DFT results

Cd3ZnP8 (No. 4) was studied in HSE, where its calculated electronic band gap equals 2.0 eV. In2O3 (Pbcn) was studied in r²SCAN, where its average volume per atom equals 12 Å3/atom. Experimentally, In2O3 (R-3c) has a volume of 12.61 Å³/atom (diffraction). Within r2SCAN+rVV10, Ca2HfN2 (No. 166) is found to have an E_f of -1.4 eV atom⁻¹. Within r²SCAN, the (10-14) face of ScTi2Tc4 (No. 166) is found to have a surface energy σ of 2.7 J/m2. Nb2WSi2 (No. 127) was studied in r²SCAN, where its shear elastic modulus equals 133 GPa and its Young's modulus equals 335 GPa. Within r2SCAN+U, CsCu3Co4Ge2O12 (Amm2) is found to have a calculated electronic band gap of 2.1 eV. The (112) surface of Pd3Pb3Bi4 (P4/m) was studied in r²SCAN, where its surface energy σ equals 0.5 J/m2. La2SeS (R-3m) was studied in r²SCAN, where its bulk modulus B0 equals 77 GPa. Within revTPSS, Mn2IrAg (P4/mmm) is found to have a net magnetic moment μ of 0.0 Bohr magnetons per atom. Mg4CuZn4AlSi10P20 (I-4) was studied in r²SCAN, where its calculated electronic band gap equals 1.2 eV. LiCaCuSnS4 (No. 82) was studied in HSE, where its calculated electronic band gap equals 2.4 eV. Within r²SCAN, La5InN4 (No. 194) is found to have a shear elastic modulus of 42 GPa and a Young's modulus of 108 GPa. boron arsenide (No. 186) was studied in r2SCAN+rVV10, where its E_f equals -0.1 eV atom⁻¹. Within r2SCAN+rVV10, In4W6N9 (No. 189) is found to have a calculated electronic band gap of 0.0 eV. Within r2SCAN+U, V5Mo2O19 (Pm) is found to have an E_f of -2.0 eV atom⁻¹. Within r2SCAN+rVV10, Zn4S3Cl2 (I-4m2) is found to have a bulk modulus B0 of 37 GPa. Within r²SCAN, LaZr2N4 (Pnma) is found to have an average volume per atom of 14 Å3/atom. Within HSE, Li4BrCl3 (No. 221) is found to have a calculated electronic band gap of 7.3 eV. Within r²SCAN, SnGe2Si (R3m) is found to have a density ρ of 4.87 g cm⁻³, an energy of cohesion of 3.84 eV atom⁻¹ and a density of states at the Fermi energy of 0.009 per eV per atom. The (001) face of Hf3ZnC2Bi (No. 12) was studied in r²SCAN, where its surface energy σ equals 2.3 J/m2. The (100) face of SrCdHf2O6 (No. 137) was studied in the study of adsorption in HSE06+D4 (starting from r2SCAN's structures), where its adsorption energy ΔE_F calculated with HSE06+D4 equals 0.27 eV. The (001) face of TiSeS (No. 62) was studied in GGA-PBEsol, where its electron work function equals 5.5 eV. Within HSE, Mg3Zn5Pt4O16 (No. 3) is found to have a net magnetic moment μ of 0.0 Bohr magnetons per atom. Within r²SCAN, MgBeHfO4 (No. 62) is found to have a net magnetic moment μ of 0.0 Bohr magnetons per atom. Ni2Ga2Al (No. 164) was studied in r²SCAN, where its bulk modulus B0 equals 145 GPa. Na2Si25C24H15I (P1) was studied in HSE, where its calculated electronic band gap equals 2.6 eV. Within HSE, tin niobate (No. 146) is found to have a calculated smallest direct gap of 3.80 eV and a calculated E_gap with SO coupling of 3.58 eV. In the lab, SnNb2O6 (C2/c) shows an optical gap of 2.33 eV (roughly, with about 2.45 eV in most powders from a flux, at an unstated temperature, by diffuse reflectance). Within HSE, CaNd2Al2O7 (No. 139) (remark: 4f levels left out) is found to have a calculated electronic band gap of 4.6 eV. CoNi4Cu11 (R-3m) was studied in r²SCAN, where its density ρ equals 9.26 g cm⁻³, its energy above the convex hull of competing phases equals 15 meV per atom, its energy of cohesion equals 4.12 eV atom⁻¹ and its density of states at the Fermi energy equals 0.57 per eV per atom. Os2GaAl3 (No. 5) was studied in r²SCAN, where its net magnetic moment μ equals 0.0 Bohr magnetons per atom. The (22-1) face of BeSnAsP (No. 9) was studied in r²SCAN (remark: may be polar), where its surface energy σ equals 1.0 J/m2. Sr3Fe2TiO8 (P4/mmm) was studied in r2SCAN+U, where its bulk modulus B0 equals 148 GPa.